Computed values

- stillwellite-type CaBPO5: HSE06 calculated band gap 7.38 eV
- CoNi9Zn2 (P4/mmm): r2SCAN electrons per atom (filled shells, Co 3d) 7.6, band centre from the Fermi level (filled shells, Co 3d) -3.34 eV, electrons per atom (filled shells, Ni 3d) 8.9, band centre from the Fermi level (filled shells, Ni 3d) -2.09 eV, electrons per atom (filled shells, Zn 3d) 10, band centre from the Fermi level (filled shells, Zn 3d) -7.29 eV
- Pb2CoTeO6 (P-1): r²SCAN+U shifted to the HSE06 gap refractive index at 589 nm (at 27° from b) 2.35, refractive index at 589 nm (at 57° from c) 2.36, refractive index at 589 nm (at 45° from a) 2.36
- SrNiCuSi2 (I-4m2): r2SCAN absorption of a small sphere in water (400 to 700 nm) 21 μm²/μm³, absorption of a small sphere in water (700 to 1350 nm) 9.4 μm²/μm³
- TaNb2Rh (P42/mmc): r2SCAN mean interband ε2 from 800 to 2500 nm 64
- Er6Co2Ga (Immm): r2SCAN net moment without 4f moments 0.30 μB per formula unit, magnetisation without 4f moments 0.017 T, spin polarisation at Fermi level percent without 4f moments -17
- Ba5Ca2Ta3O15 (I4/m): r2SCAN mean Bader basin volume (Ba) 23.0 Å³, mean Bader basin volume (Ca) 10.8 Å³, mean Bader basin volume (Ta) 9.0 Å³, mean Bader basin volume (O) 14.1 Å³
- KBiCdCl6 (P-31c): r²SCAN+rVV10 band centre from the valence band top (filled shells, Cd 4d) -6.60 eV, electrons per atom (filled shells, Cl 3p) 5.6, band centre from the valence band top (filled shells, Cl 3p) -1.49 eV
- MnTa3S8 (P63mc): HSE06 calculated band gap 0.00 eV
- Li5TcO6 (C2/m): r2SCAN volume 8.4 Å³/atom
- HfZrS (C2/m): r2SCAN resistivity times mean free path along worst axis 36.1 ×10⁻¹⁶ Ω m²
- Mn4Nb2O9 (P-3c1): HSE06 calculated least direct gap 3.52 eV
- BaAu4Si (Cmcm): r2SCAN plasma frequency 3.52 eV, rms Fermi velocity 5.92 ×10⁵ m/s, resistivity times mean free path 25.7 ×10⁻¹⁶ Ω m², lowest plasma frequency 3.13 eV, highest plasma frequency 3.98 eV, resistivity times mean free path along best axis 20.7 ×10⁻¹⁶ Ω m²
- UFeAl (Amm2): r2SCAN magnetisation 0.22 T, spin polarisation at Fermi level 43 %
- RbTbP4O12 (P21/c): r2SCAN mean Bader charge (Rb) 0.91 e, mean Bader charge (Tb) 2.38 e, mean Bader charge (P) 3.87 e, mean Bader charge (O) -1.57 e
- rhombohedral Sb2Se3 (R-3m): r²SCAN+rVV10 electron mass (in the ab plane) 0.14 m_e, electron mass (along c) 0.21 m_e [observed: Sb2Se3 (Pnma): electron mass = 2.2 m_e]
- ordered Sn2Se0.5S2.5 (C2/m): r²SCAN+rVV10 absorption of a small sphere in water (400 to 700 nm) 13 μm²/μm³, absorption of a small sphere in water (700 to 1350 nm) 11 μm²/μm³
- SrCa2MnBr8 (P2/m): r²SCAN+U+rVV10 distance to the next valence band of its spin 0.05 eV
- K3Y2HfS6 (C2/m): r2SCAN volume 24.5 Å³/atom
- Y3Zn4Ga4 (Immm): r2SCAN formation energy -0.61 eV/atom
- CuZn2InSe4 (I-42m): r²SCAN shifted to the HSE06 gap refractive index at long wavelengths 2.67, electronic permittivity 7.12, refractive index at 589 nm 2.90, birefringence at long wavelengths 0.042, birefringence at 589 nm 0.040, onset of direct absorption at 1 per μm 1.47 eV
- MoMnIr6 (P4/mmm): r2SCAN interband ε2 (0.5 eV) 94, interband ε2 (0.75 eV) 63, interband ε2 (1 eV) 54, interband ε2 (1.25 eV) 50, interband ε2 (1.5 eV) 52, interband ε2 (2 eV) 50
- Ta6RhIr5 (Immm): r2SCAN electrons per atom (filled shells, Ta 5d) 3.9, band centre from the Fermi level (filled shells, Ta 5d) -2.90 eV, electrons per atom (filled shells, Rh 4d) 8.2, band centre from the Fermi level (filled shells, Rh 4d) -3.09 eV, electrons per atom (filled shells, Ir 5d) 7.9, band centre from the Fermi level (filled shells, Ir 5d) -3.44 eV
- KNaCl2 (R-3m): r²SCAN+rVV10 shifted to the HSE06 gap refractive index at long wavelengths 1.57, electronic permittivity 2.47, refractive index at 589 nm 1.59, birefringence at long wavelengths 0.003, birefringence at 589 nm 0.003, Abbe number 50
- CaZn3 (Cmcm): r2SCAN reflectance (450 nm) 60 %, reflectance (550 nm) 61 %, reflectance (633 nm) 62 %, reflectance (650 nm) 62 %
- Na3GaBr4 (Cmmm): r²SCAN+rVV10 electron mass (along a) 0.50 m_e, electron mass (along c) 0.53 m_e, electron mass (along b) 0.77 m_e
- Ba8IrZn2 (C2/m): r²SCAN+rVV10 formation energy -0.10 eV/atom
- RbFeF4 (P4/mmm): r²SCAN+U volume 16.2 Å³/atom [observed: RbFeF4 (Pbcm): volume = 15.10 Å³/atom (diffraction)]
- SrPdSb (I41md): r²SCAN+rVV10 calculated band gap with spin-orbit coupling 0.00 eV
- Ca5Ag4Zn (P4/mmm): r2SCAN plasma frequency 5.79 eV, rms Fermi velocity 6.39 ×10⁵ m/s, resistivity times mean free path 10.8 ×10⁻¹⁶ Ω m², lowest plasma frequency 5.76 eV, highest plasma frequency 5.80 eV, resistivity times mean free path along best axis 10.4 ×10⁻¹⁶ Ω m²
- CaRh2Sb2 (C2/m): r2SCAN field gradient Vzz (Ca) -2.81 ×10²¹ V/m², field gradient's asymmetry (Ca) 0.44, quadrupole coupling size (Ca) 2.78 MHz, highest NQR line (Ca) 0.583 MHz, field gradient Vzz (Rh) 3.57 ×10²¹ V/m², field gradient's asymmetry (Rh) 0.34
- Pt2ZnGa4 (R-3m): r2SCAN unscreened plasma energy of free electrons 6.41 eV, least unscreened plasma energy over polarisations 4.37 eV, lowest plasmon 15.00 eV, plasmonic quality −ε1/ε2 at 633 nm 1.1, sunlight absorbed by an opaque piece 30 %, daylight through a 10 nm film 39 %